{"formula": "Cr₁₂P₇", "sg": "No. 174", "xc": "r2SCAN", "mean atomic volume [Å^3/atom]": 12.8}
{"formula": "In₆Ag₆Y", "sg": "No. 71", "xc": "r2SCAN", "mean atomic volume [Å^3/atom]": 20.8}
{"formula": "Zn₄Cu₄La₃", "sg": "No. 71", "xc": "r2SCAN", "mean atomic volume [Å^3/atom]": 19.5}
{"formula": "Ru₄Zr₃Sc", "sg": "No. 166", "xc": "r2SCAN", "mean atomic volume [Å^3/atom]": 17.1}
{"formula": "C₁₆H₁₂FeN₈", "sg": "No. 15", "xc": "r²SCAN+rVV10", "mean atomic volume [Å^3/atom]": 10.4}
{"formula": "OsSnLi₄O₆", "sg": "No. 5", "xc": "r2SCAN", "mean atomic volume [Å^3/atom]": 9.7}
{"formula": "Al₂Fe₇", "sg": "No. 164", "xc": "r2SCAN", "mean atomic volume [Å^3/atom]": 12.1}
{"formula": "Zn₂LaCa₂Si₂", "sg": "No. 166", "xc": "r²SCAN+rVV10", "mean atomic volume [Å^3/atom]": 25.4}
{"formula": "VSnRb₂I₆", "sg": "No. 225", "xc": "r²SCAN+U+rVV10", "mean atomic volume [Å^3/atom]": 41.6}
{"formula": "Ca4GeN4", "sg": "P-1", "xc": "r2SCAN", "mean atomic volume [Å^3/atom]": 15.2}
{"formula": "Y8AuGe5", "sg": "I-4", "xc": "r2SCAN", "mean atomic volume [Å^3/atom]": 24.8}
{"formula": "Au₂IrY₅", "sg": "No. 55", "xc": "r2SCAN", "mean atomic volume [Å^3/atom]": 25.3}
{"formula": "KO₈", "sg": "No. 1", "xc": "r²SCAN+rVV10", "mean atomic volume [Å^3/atom]": 15.3}
{"formula": "Ag₂Ba", "sg": "No. 141", "xc": "r2SCAN", "mean atomic volume [Å^3/atom]": 30.3, "measured": "Ag2Ba (Imma): volume = 27.99 Å³/atom (293 K, diffraction)"}
{"formula": "MnRbSbSe₃", "sg": "No. 36", "xc": "r²SCAN+rVV10", "mean atomic volume [Å^3/atom]": 29.0}
{"formula": "SrTlKCl₆", "sg": "No. 163", "xc": "r²SCAN+rVV10", "mean atomic volume [Å^3/atom]": 31.4}
{"formula": "Cu₃YTe₃", "sg": "No. 58", "xc": "r2SCAN", "mean atomic volume [Å^3/atom]": 24.1}
{"formula": "SnFr₂SeS₂", "sg": "No. 12", "xc": "r²SCAN+rVV10", "mean atomic volume [Å^3/atom]": 38.3}
{"formula": "YLa₂CaSb₄", "sg": "No. 10", "xc": "r²SCAN+rVV10", "mean atomic volume [Å^3/atom]": 32.8}
{"formula": "Ba2GeS5", "sg": "Cm", "xc": "r²SCAN+rVV10", "mean atomic volume [Å^3/atom]": 27.1}
{"formula": "BaSr3Zr4O12", "sg": "Pm", "xc": "r2SCAN", "mean atomic volume [Å^3/atom]": 14.2}
{"formula": "PuCuSrS₃", "sg": "No. 63", "xc": "r2SCAN", "mean atomic volume [Å^3/atom]": 22.6}
{"formula": "MnHgNa₂I₆", "sg": "No. 146", "xc": "r²SCAN+U+rVV10", "mean atomic volume [Å^3/atom]": 35.8}
{"formula": "CdTlRbO₂", "sg": "No. 12", "xc": "r²SCAN+rVV10", "mean atomic volume [Å^3/atom]": 22.0}